Simulation summary

At the WC level, an ordered Cd0.5Zn0.5S(11-20) slab (R3m) (thickness t = 4.0 Å) shows a theoretical smallest direct gap of 2.693 eV.

According to LDA, the (100) surface of BiCuSeO (P4/nmm) (3.9 Å film) (remark: doubtful: it includes the strain energy of another functional's geometry) has a surface energy of 0.54 J/m2.

According to HSE06@PBE, an ordered Hg0.5Zn0.5S(11-20) slab (R3m) (thickness t = 8.1 Å) has an ionization energy of 6.60 eV.

At the r2SCAN level, a neutral Ti vacancy defect (site 1 of 2) in Ti3NbO8 (Cmmm) (calculated in a cell of 24 atoms) shows a mean outward shift of the defect site's first shell of neighbours of 0.172 Å and a largest shift of a host atom of 0.254 Å.

At the PBE level, the (11-20) surface of GeSiCSn (R3m) (3.8 Å film) shows an electron affinity of 4.02 eV.

At the LDA level, ordered InGa0.5Al0.5BAs3 (Cm) shows a theoretical band gap of 0.16 eV.

According to PBEsol, Bi incorporated on the Se sublattice in a sheet of NbSSe (1/12 substitution) has a substitution energy of 1.32 eV.

According to PBEsol, neutral Ti on the Hf site in ordered Hf0.5Ti0.5O2 (P2_1) (calculated in a cell of 24 atoms) has a mean outward shift of the defect site's first shell of neighbours of -0.061 Å and a largest shift of a host atom of 0.136 Å.

At the PBE level, O incorporated on the N sublattice (site 5 of 5) in ordered Sc0.6In0.2Al0.2N (R3m) (O doping level: 6.67%) shows a theoretical widest gap near the Fermi level of 0.651 eV and a theoretical gap between filled and empty levels of 0.000 eV.

According to optB88-vdW, ScSbSTe2 (R3m) has a volume of 28.6 Å³/atom.

At the PBE+D3(BJ) level, Bi incorporated on the Ta sublattice in SnTaSe4 (P-3m1) (1/4 substitution) shows a substitution energy of 1.32 eV.

According to PBE, a RhO2(100) slab (P4_2/mnm) (thickness t = 4.5 Å) (remark: doubtful: it includes the strain energy of another functional's geometry) has a surface energy of 1.37 J/m2.

According to PBEsol, a Sb substitutional in diamond-cubic Ge (Fd-3m) (1/32 substitution) has a density of states within about 0.4 eV of the Fermi level of 0.137 states/eV per atom.

At the PBEsol level, Pb incorporated on the Si sublattice in AlLaSi (I4_1md) (1/10 substitution) shows a theoretical gap between filled and empty levels of 0.000 eV.

At the PBEsol level, a neutral K vacancy defect in PdK2Cl4 (P4/mmm) (28-atom cell, chemical potentials of the pure elements) shows a formation energy of 4.49 eV.

According to LDA, a neutral Al vacancy defect in ordered AlP0.5Sb0.5 (P-4m2) (32-atom cell, chemical potentials of the pure elements) (remark: doubtful: it includes the strain energy of another functional's geometry) has a formation energy of 2.93 eV.

According to r2SCAN, an Au4Cr(110) slab (I4/m) (thickness t = 13.9 Å) (remark: doubtful: it includes the strain energy of another functional's geometry) has a surface energy of 1.16 J/m2.

At the LDA level, Ga incorporated on the Co sublattice in A15 CoV3 (Ga doping level: 12.5%) shows a density of states within about 0.4 eV of the Fermi level of 1.043 states/eV per atom.

According to SevenNet-0 (machine-learned potential), NaCl-type InTe has a volume of 31.3 Å³/atom. When InTe (Fm-3m) is measured, the volume is 29.22 Å³/atom (diffraction).

According to PET-OMat-S (machine-learned potential), an In(001) slab (I4/mmm) (thickness t = 20.2 Å) has a surface energy of 0.36 J/m2. As measured, In (I4/mmm) has a mean surface energy of 0.6 J/m².

At the PBEsol level, an AgKTe(100) slab (P4/nmm) (thickness t = 7.1 Å) shows a surface energy of 0.28 J/m2.

At the MACE-MPA-0 (machine-learned potential) level, C54 TiGe2 shows a volume of 16.0 Å³/atom. In experiments on TiGe2 (Fddd), the volume is 15.97 Å³/atom (diffraction).

According to PBEsol, a neutral S vacancy defect (site 2 of 3) in ordered SnS1.25Se0.75 (Cm) (calculated in a cell of 24 atoms) has a mean outward shift of the defect site's first shell of neighbours of 0.066 Å and a largest shift of a host atom of 0.609 Å.

At the PBEsol level, a neutral O vacancy defect (site 2 of 6) in ZnMg5O6 (Cm) (36-atom cell, chemical potentials of the pure elements) shows a formation energy of 6.26 eV.